Calculated properties

Compound & Space group & System & Functional & Result & experiment \\
\hline
W3CrO12 & Cm & +1% biaxial strain in the (001) plane & r2SCAN meta-GGA & lattice constant a 10.77 Å; lattice constant b 10.82 Å; lattice constant c 3.794 Å; density 5.974 g/cm³; mean distance to the nearest neighbour 1.755 Å; shortest distance from W to its first shell of neighbours 1.750 Å & - \\
Ga$_{2}$TeSe$_{4}$ & I4/m, no. 87 & [001] axis strained uniaxially by -1% & HSE06 hybrid DFT & lattice constant a 7.698 Å; lattice constant c 6.386 Å; density 5.116 g/cm³; mean distance to the nearest neighbour 2.482 Å; shortest distance from Ga to its first shell of neighbours 2.427 Å; longest distance from Ga to its first shell of neighbours 2.427 Å & - \\
In$_{2}$AlP$_{3}$ & C2/m, no. 12 & biaxial ε$_{∥}$ = +2.25%, (001) plane & r2SCAN meta-GGA & lattice constant a 6.257 Å; lattice constant b 4.586 Å; lattice constant c 8.507 Å; density 4.802 g/cm³; mean distance to the nearest neighbour 2.516 Å; shortest distance from P to its first shell of neighbours 2.260 Å & - \\
Ti$_{2}$VPtN & P4/mmm, no. 123 & biaxial ε$_{∥}$ = -1.5%, (110) plane & r2SCAN meta-GGA & lattice constant a 4.119 Å; lattice constant c 3.785 Å; density 9.200 g/cm³; mean distance to the nearest neighbour 2.140 Å; shortest distance from N to its first shell of neighbours 1.893 Å; longest distance from N to its first shell of neighbours 2.060 Å & - \\
MoWSi4 & P4/nmm & +1% biaxial strain in the (001) plane & r2SCAN meta-GGA & lattice constant a 3.241 Å; lattice constant c 15.57 Å; density 7.961 g/cm³; mean distance to the nearest neighbour 2.579 Å; shortest distance from Mo to its first shell of neighbours 2.606 Å; longest distance from Mo to its first shell of neighbours 2.626 Å & - \\
Ta2Te3 & C2/m & - & r²SCAN+D3(BJ) & lattice constant a 14.60 Å; lattice constant b 3.516 Å; lattice constant c 12.24 Å; density 9.405 g/cm³; mean distance to the nearest neighbour 2.799 Å; β of the conventional cell 123.2 ° & b = 3.5, c = 12.237 Å (powder, Guinier X-ray diffraction, on the paper's own axes) \\
TiSb3P & Pm & +2% uniaxial strain along [010] & r2SCAN meta-GGA & lattice constant a 6.100 Å; lattice constant b 3.333 Å; lattice constant c 6.497 Å; density 6.080 g/cm³; mean distance to the nearest neighbour 2.659 Å; shortest distance from P to its first shell of neighbours 2.451 Å & - \\
C$_{2}$H$_{12}$F$_{6}$N$_{6}$Ti & C2/m, no. 12 & - & r²SCAN+D3(BJ) & lattice constant a 12.84 Å; lattice constant b 7.343 Å; lattice constant c 5.962 Å; density 1.835 g/cm³; mean distance to the nearest neighbour 1.254 Å; β of the conventional cell 114.8 ° & - \\